DFT results

InAlNSb (P3m1) by MACE-MPA-0 (machine-learned potential) → atomic volume 22.3 Å3/atom
SnSi₄C₅ (R3m), (0001) biaxial strain, ε_∥ = +3%, ε_⊥ = 0 by PBEsol → hole conductivity effective mass (directional harmonic mean) 0.614 mₑ, elastic strain energy 30.82 meV/atom, average in-plane stress (σ_xx + σ_yy)/2 (tensile > 0) 13.61 GPa
PdCd₃ (Pm3̄m), +3% axial strain in the [001] direction by PBEsol (remark: without LO-TO splitting) → ω_max(Γ) 160 cm⁻¹
Cd₂CuO₂Cl₂ (I4/mmm) by rev-vdW-DF2 → formation enthalpy -0.91 eV per atom
Y₂TaNbO₈ (C222), +1.2% axial strain in the [001] direction by PBE → elastic strain energy 0.716 meV/atom, uniaxial stress (+ tensile, − compressive) 1.345 GPa
beta-carborundum, -0.5% axial strain in the [001] direction by non-SCC DFTB (tight binding) → frequency of the lowest Γ-point optical mode (negative values denote imaginary frequencies) 761.2 cm⁻¹
Sc4AlN5 (R-3m), -2.4% biaxial strain in the (0001) plane by PBE → elastic strain energy 20.54 meV/atom, average in-plane stress (σ_xx + σ_yy)/2 (tensile > 0) -13.03 GPa
cubic tantalum(IV) carbide, -3% [111] uniaxial strain, lateral dimensions fixed by PBE → DOS within ~0.2 eV of E_F 0.308 states/eV per atom, ⟨v_F⟩ 9.581 10⁵ m/s, elastic strain energy 17.82 meV/atom, uniaxial stress (+ tensile, − compressive) -17.39 GPa
Sr₃ZrTi₂O₉ (P4/mmm), (110) biaxial strain, ε_∥ = +2%, ε_⊥ = 0 by r2SCAN → theoretical bandgap energy 2.08 eV
lead difluoride (Fm3̄m) by HSE06@PBE → theoretical minimum direct energy gap 5.894 eV; vs measured: band gap 5.0 eV (cubic)
Sc₅In₂N₇ (C2/m) by PBEsol → hole conductivity effective mass (directional harmonic mean) 0.514 mₑ
SnCu (P4/nmm) by PET-OMat-S (machine-learned potential) → atomic volume 19.2 Å3/atom; vs measured: SnCu (P63/mmc): volume 19.33 Å³/atom (diffraction)
SnMoS4 (P2/m) by LDA → atomic volume 19.2 Å3/atom
silicon(IV) oxide (P4₂/mnm), using the GeO₂ cell parameters by GW (G₀W₀@PBE) → theoretical minimum direct energy gap 4.743 eV
delafossite ScCuO₂ (R3̄m), +2.4% [0001] uniaxial strain, lateral dimensions fixed by PBE0 → theoretical minimum direct energy gap 4.483 eV; vs measured: unstrained ScCuO2 (3-layer polytype, R-3m): optical gap 3.88 eV (powder, UV-vis absorption spectra)
HfZrGe₂O₈ (I4̄) by HSE06@PBE → theoretical minimum direct energy gap 5.932 eV
SmMn₂Ni₄Ge₄ (I4̄2m) by PBE → cell length a 6.570 Å, unit cell dimension c 8.149 Å
AgNiAl3 (P3m1) by r2SCAN → atomic volume 15.4 Å3/atom
lead zirconium oxide (Amm2), (010) biaxial strain, ε = -1% by PBEsol → cell length a 4.077 Å, b 5.911 Å, unit cell dimension c 5.935 Å, ρ 8.044 g/cm^3, nearest-neighbor distance averaged over all atoms 2.092 Å, shortest O–neighbor distance in the first coordination shell 2.016 Å; vs measured: PbZrO3 (Amm2): a = 4.134, b = 5.89, c = 5.897 Å (diffraction, on the paper's own axes); unstrained PbZrO3 (Pbam): density 8.3 g/cm³
CoPdSi2 (P4/mmm) by r2SCAN (remark: doubtful: it includes the strain energy of another functional's geometry) → formation enthalpy -0.20 eV per atom
tantalum disulphide, nanosheet, +1.5% in-plane biaxial strain by PBEsol (remark: without LO-TO splitting) → ω_max(Γ) 368 cm⁻¹
NaHgSc₂Te₄ (P4/mmm) by PET-OMAD-S (machine-learned potential) → frequency of the lowest Γ-point optical mode (negative values denote imaginary frequencies) -35.88 cm⁻¹
stannic sulfide, nanosheet, uniaxially strained by +1% along a shortest lattice vector by PBE → ionization potential (IP) 6.84 eV
Ba2Hf2As3Br3 (P-6m2) by PET-OMat-S (machine-learned potential) (remark: without LO-TO splitting) → ω_max(Γ) 230 cm⁻¹